RuSi in Pnma; DFT (PBEsol); mean atomic volume: 13.3 Å^3/atom
V2W3O14 in No. 59; r²SCAN+D4; mean atomic volume: 13.2 Å^3/atom
TiW2B4 in Immm; r2SCAN meta-GGA; mean atomic volume: 9.5 Å^3/atom
HfGe8Si3Se24 in P1; r²SCAN+rVV10; mean atomic volume: 27.0 Å^3/atom
AgNiO2 in P1; r2SCAN meta-GGA; mean atomic volume: 12.3 Å^3/atom [measured: AgNiO2 (R-3m): volume 11.45 Å³/atom (diffraction)]
KSrPO4 in No. 62; r2SCAN meta-GGA; mean atomic volume: 14.0 Å^3/atom [measured: volume 14.08 Å³/atom (293 K, diffraction)]
Y2BeB2O7 in No. 113; r2SCAN meta-GGA; mean atomic volume: 9.7 Å^3/atom
Mg5Si3 in No. 176; DFT (PBEsol); mean atomic volume: 19.1 Å^3/atom
KHf4Ta2N9 in No. 2; r2SCAN meta-GGA; mean atomic volume: 15.6 Å^3/atom
1T-SnSe2; r²SCAN+rVV10; mean atomic volume: 26.3 Å^3/atom [measured: volume 25.73 Å³/atom (diffraction)]
Na3In2P3 in Cmc21; r²SCAN+rVV10; mean atomic volume: 22.6 Å^3/atom
Sr2MgGeTe in No. 194; r²SCAN+rVV10; mean atomic volume: 31.0 Å^3/atom
K6TeS2 in No. 71; HSE06 hybrid DFT; mean atomic volume: 37.7 Å^3/atom
Mg15ZrTi16O48 in No. 146; r2SCAN meta-GGA; mean atomic volume: 10.3 Å^3/atom
defect chalcopyrite ZnAl2Te4; r2SCAN meta-GGA; mean atomic volume: 31.1 Å^3/atom
Ag6BiO8(CO3) in No. 160; r²SCAN+rVV10; mean atomic volume: 12.9 Å^3/atom